Calculations on VIr2 in Cmcm, No. 63 with GGA-PBEsol yield a volume of 14 Å³/atom.

Calculations on MnFe5Al4 in P4/mmm, No. 123 with GGA-PBEsol yield a density of states within about 0.2 eV of the Fermi level of 1.100 states/eV per atom, a spin polarisation near the Fermi level of -17.19 % and a largest spin moment on one atom of 1.819 μB.

With HSE06, we obtain for LaLiCdAs2 in P3m1, No. 156 an elastic constant C33 of 107.6 GPa, an elastic constant C44 of 38.86 GPa, a Poisson's ratio (Hill average) of 0.233, a longitudinal speed of sound in a polycrystal of 4.457 km/s, a transverse speed of sound in a polycrystal of 2.630 km/s and an elastic Debye temperature of 300.9 K.

Calculations on Au5Zn3 in P4/mmm, No. 123 (ε_biax = +0.5% in the (001) plane) with HSE06 yield a density of states within about 0.2 eV of the Fermi level of 0.191 states/eV per atom.

Calculations on ZrBr2Cl in Amm2, No. 38 with HSE06+D3 yield a volume of 32 Å³/atom.

With SevenNet-l3i5 (machine-learned potential), we obtain for NbCoCu4 in F-43m, No. 216 (ε_biax = -3% in the (001) plane) a volume of 12 Å³/atom.

With r²SCAN-L, we obtain for FeCo4Pt in P6/mmm, No. 191 (remark: doubtful: it includes the strain energy of another functional's geometry) a formation energy of 0.0 eV/atom.

Calculations on BaMg2LaNi in P4/mmm, No. 123 with GGA-PBEsol yield a theoretical band gap of 0.0 eV.

With PET-OMAD-S (machine-learned potential), we obtain for Pb3WO6 in Fm-3m, No. 225 (at 6 gigapascals) a volume of 15 Å³/atom.

With GGA-PBEsol, we obtain for Hf3VRh4 in I4/mmm a volume of 16 Å³/atom.

With HSE06, we obtain for Ti3HfCN3 in P4/mmm, No. 123 (uniaxial strain ε = +4.5% along [110]) a density of states within about 0.2 eV of the Fermi level of 0.293 states/eV per atom, an energy relative to the unstrained cell of 30.58 meV/atom and a uniaxial stress, positive in tension of 20.90 GPa.

With rVV10, we obtain for Rb2Sc2Bi2S in I4/mmm, No. 139 a formation energy of -1.0 eV/atom.

Calculations on Hf2Zr5C3N4 in R3m, No. 160 (at 12 gigapascals) with PET-OMat-S (machine-learned potential) yield a volume of 12 Å³/atom.

Calculations on Pb3ZnSSe3 in Amm2, No. 38 with evGW0@r²SCAN yield a theoretical band gap of 1.0 eV.

Calculations on YSc2S3 in P-3m1, No. 164 (uniaxial strain ε = -1% along [11-20]) with r²SCAN yield a density of states within about 0.2 eV of the Fermi level of 0.480 states/eV per atom, an energy relative to the unstrained cell of 0.673 meV/atom and a uniaxial stress, positive in tension of -1.087 GPa.

With r²SCAN, we obtain for chalcopyrite AgInS2 a theoretical band gap of 0.8 eV. As measured, AgInS2 (I-42d) has a band gap of 1.9 eV (chalcopyrite).

With MACE-MPA-0 (machine-learned potential), we obtain for Mo2GaC in P-6m2, No. 187 an elastic Debye temperature of 444.7 K.

Calculations on TiVO4 in Pmc21, No. 26 with MACE-MPA-0 (machine-learned potential) (remark: without LO-TO splitting) yield a highest zone-center phonon of 691 cm-1.

Calculations on YAg2Ga2 in I4/mmm, No. 139 with GGA-PBEsol yield a formation energy of -0.3 eV/atom.

Calculations on MnPd2Pt9 in P4/mmm, No. 123 (in the MnCo2Pt9 lattice) with GGA-PBEsol yield a bulk modulus of 314 GPa.

Calculations on HfVSn2S8 in P3m1, No. 156 (AFM stacking of FM (10-10) layers) with HSE06+D3(BJ) yield a volume of 21 Å³/atom.

Calculations on FePd3Cu in Cmcm, No. 63 with TM yield a magnetic moment of 0.8 μB/atom.

With r²SCAN, we obtain for Cs2MoI3Br3 in P-3m1 (-2% biaxial strain in the (0001) plane) a strain normal to the (0001) plane of 0.882 %.

Calculations on Mg2FeH6 in Fm-3m, No. 225 with PET-OMat-S (machine-learned potential) yield a volume of 7 Å³/atom. When it is measured, the volume is 7.38 Å³/atom (diffraction).